Calculated properties

## Hf$_{3}$O$_{8}$Si in I-42m
r²SCAN results
band gap pressure coefficient: 7.0 meV/GPa
calculated hydrostatic deformation potential of the gap (dE_g/dlnV): -1.67 eV
calculated dE_g^dir/d ln V: -3.22 eV
bulk modulus of elasticity: 238 GPa

## Er5Pt3 in P63/mcm
r²SCAN results
real relative permittivity (n² − k²) at 633 nm: -3.6
ε$_{2}$ at 633 nm: 20

## BiGe$_{2}$Sc$_{6}$Se$_{3}$ in C2/m
r²SCAN results
density of states at the Fermi level with spin-orbit coupling: 0.24 per eV per atom

## GeSb$_{2}$Te$_{4}$ in Pbam
r2SCAN+rVV10 results
hole effective mass along c: 0.25 m_0
m$_{h}$* along a: 0.29 m_0
hole eff. mass (b direction): 6.4 m_0

## SnTaV3O12 in R3c
r²SCAN results
Sn 5s PDOS per atom integrated over occupied states: 0.5
tin 5s band centre (filled states only, valence band top at zero): -6.54 eV
Sn 5p PDOS per atom integrated over occupied states: 0.8
tin 5p band centre (filled states only, valence band top at zero): -4.20 eV
Ta 5d PDOS per atom integrated over occupied states: 2.2
tantalum 5d band centre (filled states only, valence band top at zero): -3.68 eV

## RbLiYI5 in C2/c
r2SCAN+rVV10 results
formation energy per atom: -1.6 eV/atom

## Eu$_{3}$LiO$_{16}$S$_{4}$ in Pm
r²SCAN results
volume: 12 Å3/atom

## LaPdAu$_{2}$Zn$_{2}$ intermetallic in Cmmm
r²SCAN results
Au 5d PDOS per atom integrated over occupied states: 9.6
occupied Au 5d band centre relative to E$_{F}$: -5.09 eV
Zn 3d PDOS per atom integrated over occupied states: 10
occupied Zn 3d band centre relative to E$_{F}$: -7.58 eV

## Ag$_{3}$As$_{2}$O$_{8}$Sc in C2/m
r²SCAN results
effective hole mass along a direction tilted 6° from the normal to the a–b plane: 2.8 m_0
hole eff. mass (b direction): 11 m_0
effective hole mass along a direction 6° from the a axis: 21 m_0

## MgO$_{8}$PbS$_{2}$ in C2/m
r2SCAN shifted to the HSE06 gap + spin-orbit coupling results
n(0): 1.72
high-frequency dielectric constant ε$_{∞}$: 2.94
real part of the complex refractive index at 589 nm: 1.74
Δn (long-wavelength limit): 0.035
Δn at 589 nm: 0.036
Abbe coefficient: 46

## bismuth indium oxide (Bi$_{2}$InO$_{6}$) in P321
r²SCAN results
average Bader volume of Bi: 14.2 Å³
average Bader volume of In: 11.5 Å³
average Bader volume of O: 14.0 Å³

## scandium nickel germanide (ScNi$_{2}$Ge$_{2}$) in P4/nmm
r²SCAN results
400–700 nm absorption cross section per volume of a sphere in water in the small-particle limit: 17 μm²/μm³
700–1350 nm absorption cross section per volume of a sphere in water in the small-particle limit: 6.8 μm²/μm³

## barium nickel cobalt fluoride (BaNiCo$_{2}$F$_{8}$) in P-1
HSE06 results
calculated minimum vertical gap between the valence and conduction bands: 4.89 eV

## BaSr$_{2}$CaAu intermetallic in P4/mmm
r²SCAN results
formation energy per atom: -0.4 eV/atom

## lanthanum rhodium silicide (La$_{2}$Rh$_{5}$Si$_{2}$) in P4/mmm
r²SCAN results
calculated bandgap energy: 0.0 eV

## potassium thallium fluoride (K$_{5}$TlF$_{6}$) in C2/m
r²SCAN results
formation energy per atom: -2.7 eV/atom

## ReIr3 in P63/mmc
r²SCAN results
plasma energy: 5.68 eV
Fermi-surface rms average of v$_{F}$: 4.43 ×10⁵ m/s
product of resistivity and mean free path: 7.59 ×10⁻¹⁶ Ω m²
lowest plasma frequency ω$_{p}$: 5.43 eV
ω$_{p}$,max: 5.80 eV
electrical resistivity times electron mean free path (ρ·λ) for transport along the best axis: 7.03 ×10⁻¹⁶ Ω m²

## Br$_{4}$GdH$_{2}$Sc in P-6m2
r2SCAN+rVV10 results
largest sphere-integrated spin magnetic moment: 6.82 μB

## La$_{2}$RuIn intermetallic in Amm2
r²SCAN results
CIELAB lightness: 80
a* (CIELAB colour): -2
yellowness (b*): 3
chroma (C*$_{ab}$): 3

## Nb$_{14}$FeIr intermetallic in P4/mmm
r²SCAN results
Nb 4d PDOS per atom integrated over occupied states: 4.2
occupied Nb 4d band centre relative to E$_{F}$: -1.83 eV
Fe 3d PDOS per atom integrated over occupied states: 6.7
occupied Fe 3d band centre relative to E$_{F}$: -2.21 eV
Ir 5d PDOS per atom integrated over occupied states: 7.8
occupied Ir 5d band centre relative to E$_{F}$: -3.49 eV

## potassium copper fluoride (KCuF$_{3}$) in P4/mbm
r²SCAN results
volume: 13 Å3/atom
observed: KCuF3 (I4/mcm): volume = 13.49 Å³/atom (diffraction)

## NdRu2Ge2 in I4/mmm
r²SCAN results
Nd 5d partial density of states at the Fermi level per eV per Nd atom: 0.50
Ru 4d partial density of states at the Fermi level per eV per Ru atom: 0.51
Ge 4s partial density of states at the Fermi level per eV per Ge atom: 0.027
Ge 4p partial density of states at the Fermi level per eV per Ge atom: 0.17

## CaPdIn4 in Cmcm
r²SCAN results
B$_{0}$: 61 GPa

## Ac$_{4}$F$_{2}$O$_{2}$S$_{3}$ in P-3m1
r2SCAN + spin-orbit coupling results
electronic band gap at the r2SCAN+SOC level: 3.21 eV

## potassium niobium chloride (KNb$_{2}$Cl$_{11}$) in P-1
r2SCAN+rVV10 results
elastic constant C$_{11}$: 25.1 GPa
elastic constant C$_{12}$: 4.4 GPa
elastic constant C$_{13}$: 10.5 GPa
elastic constant C$_{22}$: 23.6 GPa
elastic constant C$_{23}$: 10.2 GPa
elastic constant C$_{33}$: 22.1 GPa

## Ba4Sn3O10 in I4/mmm
r²SCAN results
Pugh's ratio B/G: 1.76
longitudinal wave speed c$_{L}$: 5.82 km/s
shear sound velocity: 3.31 km/s
average speed of sound: 3.68 km/s
T$_{Debye}$: 444 K
theoretical minimum κ$_{L}$: 1.1 W/m-K

## CaAcPuO6 in P-31c
r²SCAN results
m$_{h}$ (∥ ab): 6.5 m_0
hole effective mass along c: 1.3 m_0

## (C$_{4}$H$_{8}$N$_{10}$)Cl$_{2}$·2H$_{2}$O in P-1
r2SCAN+rVV10 results
calculated minimum vertical gap between the valence and conduction bands: 2.48 eV

## BGeLiS$_{4}$ in I-4
r²SCAN results
r²SCAN bandgap excluding SOC: 2.98 eV

## thallium lead protactinium chloride (Tl$_{2}$PbPaCl$_{8}$) in Pmmm
HSE06 results
calculated bandgap energy: 3.1 eV

## La$_{4}$NSb$_{2}$ in I4/mmm
r2SCAN+rVV10 results
saturation magnetization: 0.11 T
electron spin polarisation at ε$_{F}$: -22 %

## BaTl4 in C2/m
r²SCAN results
CIELAB lightness: 85
a* (CIELAB colour): 0.00
yellowness (b*): -1
chroma (C*$_{ab}$): 1